DFT results

Na2NbOF5 (Cm) / HSE06 hybrid DFT / calculated bandgap energy: 6.31 eV
Na$_{5}$Co$_{2}$O$_{5}$ (C2/c, #15) / HSE06 hybrid DFT / calculated bandgap energy: 2.97 eV
C$_{18}$H$_{17}$N$_{3}$O (P2$_{1}$/m, #11) / r2SCAN+rVV10 / calculated bandgap energy: 3.23 eV
Eu3Au (Pnma) / r2SCAN meta-GGA / calculated bandgap energy: 0.00 eV
Y$_{2}$CSe (P6$_{3}$/mmc, #194) / HSE06 hybrid DFT / calculated bandgap energy: 0.51 eV
C18H6Ag2N14 (P21/c) / HSE06 hybrid DFT / calculated bandgap energy: 1.91 eV
Ba$_{2}$BiNbO$_{6}$ (C2/m, #12) / HSE06 hybrid DFT / calculated bandgap energy: 3.09 eV [expt.: Ba2BiNbO6 (double perovskite, R-3): band gap = 2.8 eV (film, 300 K, UV-vis-NIR absorption)]
Fe2Ge (Pnma) / r2SCAN meta-GGA / calculated bandgap energy: 0.00 eV
Zr$_{3}$Bi (P2$_{1}$/m, #11) / r2SCAN meta-GGA / calculated bandgap energy: 0.00 eV [expt.: Zr3Bi (A15, Pm-3n): band gap = 0 eV (a metal, no gap)]
SrMo(BO$_{3}$)$_{2}$ (R$\bar{3}$, #148) / HSE06 hybrid DFT / calculated bandgap energy: 1.73 eV
C11H11AgN2O3S (P-1, #2) / HSE06 hybrid DFT / calculated bandgap energy: 2.59 eV
KZnAsSe$_{3}$ (P2$_{1}$/m, #11) / HSE06 hybrid DFT / calculated bandgap energy: 1.78 eV